Calculated properties

crystal & space group & experimental value & theory & mean atomic volume [Å^3/atom] \\
\hline
tetragonal Co5NiAl2 & I4/mmm, tetragonal & - & r2SCAN meta-GGA & 11.3 \\
orthorhombic ZrO2 & Pca21, orthorhombic & volume 11.28 Å³/atom (diffraction) & rigid-ion Morse (force field) & 11.4 \\
orthorhombic YSc6InN8 & Cmmm, orthorhombic & - & DFT (PBEsol) & 11.7 \\
orthorhombic AgInSTe & I212121, orthorhombic & - & MACE-MPA-0 (machine-learned potential) & 29.9 \\
trigonal VTiSiC3 & P3m1, trigonal & - & HSE06 hybrid DFT & 11.4 \\
LaCuAl2Ga & Fmm2 & - & SG4 & 18.9 \\
rhombohedral Ga2Al5P4Sb3 & R3m, rhombohedral & - & HSE06 hybrid DFT & 24.0 \\
HfTa4NbC6 & P3m1 & - & DFT (PBEsol) & 11.1 \\